Computed values

PET-MAD-S 1.6 (machine-learned potential) run on TaNb2WO6 in #146 (remark: doubtful: the cell is unstable against strain in DFT) finished: compression modulus = 233 GPa
WC run on cesium cadmium chloride (CsCdCl3) in #194 finished: theoretical minimum direct band gap = 3.626 eV; vs observed: CsCdCl3 (hexagonal perovskite, P63/mmc): optical gap = 5.13 eV (nanostructure, diffuse reflectance UV-vis)
PBEsol run on NiCuN in #129, pressure: 12 GPa finished: mean atomic volume = 8.9 A^3/atom
SCAN run on vanadium monoselenide (VSe) in #194, +2% strain applied along the [0001] axis (remark: not the ground state) finished: maximum site-projected spin moment = 2.655 μB
HSE06 run on ordered InP0.8As0.2 in #44 finished: theoretical bandgap = 1.16 eV
r²SCAN run on TaVSi4 in #8 finished: density of states within about 0.2 eV of the Fermi energy = 0.545 states/eV per atom, orientationally averaged unscreened plasma frequency = 4.087 eV, bulk resistivity × MFP, directional mean = 13.48 10⁻¹⁶ Ω m²
r2SCAN+rVV10 run on Cr6N in P-31m, on the lattice of Cr6O finished: density of states within about 0.2 eV of the Fermi energy = 1.036 states/eV per atom
HSEsol run on ordered CaIn1.5Ga0.5Te4 in #6 finished: theoretical minimum direct band gap = 1.723 eV
AM05 run on MoPdNi2Ge2 in P4mm, -1.5% uniaxial strain along [001] finished: density of states within about 0.2 eV of the Fermi energy = 0.845 states/eV per atom
LDA run on Zr6PdSb in #200 (remark: doubtful: it includes the strain energy of another functional's geometry) finished: formation enthalpy = -0.42 eV/atom
LDA run on Ti4WZn3 in P4/mmm finished: density of states within about 0.2 eV of the Fermi energy = 0.746 states/eV per atom
MACE-MPA-0 (machine-learned potential) run on Ba4BiAsO8 in Cmmm, -1.5% uniaxial strain along [100] (remark: without LO-TO splitting) finished: highest-frequency Γ mode without LO–TO splitting = 617 1/cm
HSE06 run on cubic Laves phase LaPt2 finished: mean atomic volume = 19.8 A^3/atom; vs observed: volume = 19.58 Å³/atom (diffraction)
r²SCAN run on Ca2ThS4 in #65, -4.5% axial strain along [001] at fixed cross-section finished: mean nearest-neighbour (NN) spacing = 2.783 Å, distance from thorium to the closest atom in its first coordination shell = 2.759 Å, d_max from Th to its first coordination shell = 2.783 Å
PBEsol run on ordered Cs0.5K0.5Br in #225 (remark: without LO-TO splitting) finished: highest-frequency Γ mode without LO–TO splitting = 80 1/cm
LDA run on Sr2ScBiO6 in #148 finished: direction-averaged optical dielectric constant = 4.866, orientationally averaged refractive index in the long-wavelength limit = 2.206, ne − no = -0.021
SevenNet-0 (machine-learned potential) run on BaLaTe2 in #166 finished: elastic tensor component C44 = 22.96 GPa, Hill-averaged Poisson ratio = 0.341, longitudinal sound velocity vl (polycrystalline) = 3.136 km s⁻¹, polycrystalline shear wave velocity = 1.540 km s⁻¹, elastic-constant Debye temperature TD = 151.4 K
SG4 run on ordered Sr0.5Ca0.5AlSiO4F in #5 finished: direction-averaged optical dielectric constant = 2.954, orientationally averaged refractive index in the long-wavelength limit = 1.719
PET-OMat-S (machine-learned potential) run on ordered Cd0.5Zn0.5S in #115, +0.8% strain applied along the [001] axis finished: mean atomic volume = 23.1 A^3/atom
HSE06 run on ordered In0.2Ga0.8Sb0.4As0.6 in #160 finished: theoretical bandgap = 0.00 eV
r²SCAN run on Au3Ag2 in C2/m, at 2 GPa finished: d_max from Ag to its first coordination shell = 2.908 Å, relative volume change = -1.451 %
rev-vdW-DF2 run on Sb2Se2Te in R-3m, -2% uniaxial strain along [0001] finished: strain energy = 1.253 meV per atom, longitudinal stress in uniaxial tension (+) or compression (−) = -0.673 GPa
PBEsol run on In2GaN3 in #164 finished: lowest q = 0 optical phonon frequency ν_opt (minus sign if imaginary) = 105.5 1/cm
MVS run on Ti4Co3Cu in #47, strained +4.5% in shear between [100] and [010] finished: total magnetic moment per atom = 0.22 μB/atom
r²SCAN run on CGe3Si6 in Imm2 (remark: without LO-TO splitting) finished: highest-frequency Γ mode without LO–TO splitting = 538 1/cm
PBEsol run on TaV3O10 in P1 finished: polycrystalline shear wave velocity = 3.465 km s⁻¹, elastic-constant Debye temperature TD = 520.6 K
r²SCAN run on KAgCu2Br4 in #23 finished: formation enthalpy = -0.86 eV/atom
r²SCAN run on Ni2Ge in P63/mmc, +1% biaxial strain in the (11-20) plane finished: cell length c = 5.082 Å, ρ = 9.061 g/cm³, mean nearest-neighbour (NN) spacing = 2.375 Å, distance from germanium to the closest atom in its first coordination shell = 2.292 Å, d_max from Ge to its first coordination shell = 2.672 Å, strain along the (11-20) plane normal = -1.076 %; vs observed: unstrained Ni2Ge (B8_1, P63/mmc): a = 3.934, c = 5.056 Å
r²SCAN run on ordered Ge0.4Si0.6 in #160 finished: lowest q = 0 optical phonon frequency ν_opt (minus sign if imaginary) = 63.51 1/cm, directionally averaged lattice thermal conductivity κL at 300 K = 77.28 W/m·K, lattice thermal conductivity perpendicular to the c axis at 300 K = 86.52 W/m·K, κL along the c axis at 300 K = 58.80 W/m·K, mean phonon thermal conductivity κph at 300 K, excluding phonon-isotope scattering = 93.71 W/m·K
PBEsol run on CaHfAu2 in P4/mmm finished: mean atomic volume = 21.1 A^3/atom
PBEsol run on SrCu2Se2 in P-3m1 finished: hole effective mass (harmonic mean over directions) = 0.183 m0
optB88-vdW run on Hf2ScMn3Ge3 in #38 (remark: doubtful: it includes the strain energy of another functional's geometry) finished: formation enthalpy = -0.50 eV/atom